Crystal, Space group, Functional, Computed minimum vertical band gap [eV], expt.
HfSe₂, "Pa3̄, no. 205", HSE03, 0.617, "HfSe2 (1T, P-3m1): smallest direct gap = 2.02 eV (reflectivity)"